r2SCAN+U gives Li5CrCl8 in Cmmm a computed bandgap energy of 3.00 eV.

r2SCAN+rVV10 gives MnF3 in C2/c a cell volume per atom of 12.1 A^3/atom. In experiments on it, the volume is 12.55 Å³/atom (diffraction).

DFT (PBE) predicts that PbThF6 in P-6m2 has a cell volume per atom of 14.7 A^3/atom.

r2SCAN meta-GGA predicts that Pd2CuSn in Pmmn has an E_f of -0.39 eV per atom.

r2SCAN+U gives MnO2 in Fd-3m (metal: Li, role: cathode, start: crystal) (remark: the crystal is unstable) an average voltage vs. Li down to 1.5 V of 3.36 V.

r2SCAN meta-GGA gives MS2-LiB an E_f of -0.20 eV per atom.

r2SCAN meta-GGA gives CuBeS2 in I-42d (remark: the magnetic order is undecided) a net magnetization of 0.10 μB per atom.

r2SCAN meta-GGA predicts that BaPtSb in P6_3/mmc has a net magnetization of 0.00 μB per atom.

r2SCAN meta-GGA predicts that ErCdGa in P-62m has a cell volume per atom of 21.3 A^3/atom.

r2SCAN meta-GGA gives SrZn2N2 in P-3m1 a density of 6.10 g cm⁻³, an energy above the lowest-energy combination of other phases of -6 meV per atom and a cohesive energy (E_coh) of 3.29 eV per atom.

DFT (PBE) predicts that DyWB3 in P2_1/m has a modulus of rigidity of 161 GPa and a Young's modulus (Y) of 385 GPa.

r2SCAN meta-GGA predicts that Be11C4N2 in C2/m has a modulus of rigidity of 75 GPa and a Young's modulus (Y) of 196 GPa.

PBEsol+DMFT at 600 K, paramagnetic gives Sr3Fe2O5Br2 in I4/mmm a largest instantaneous local magnetic moment along one axis from DMFT of 4.67 Bohr magnetons, a maximum persistent local magnetic moment along one axis in the paramagnetic state (DMFT) of 4.6 Bohr magnetons and a paramagnetic bandgap Eg calculated with DMFT of 2.6 eV.

r2SCAN meta-GGA gives KMnGaAs2 in I-4m2 a largest atom-resolved magnetic moment of 3.93 Bohr magnetons, a μ_0M_s of 0.00 T and a FM stabilisation energy against the most favourable competing order of -252 meV per magnetic atom.

HSE06 hybrid DFT predicts that Ba3AlS4Cl in Pnma has a computed minimum direct band gap of 4.36 eV.

r2SCAN meta-GGA predicts that MoOsH in Pmma has an E_f of 0.01 eV per atom.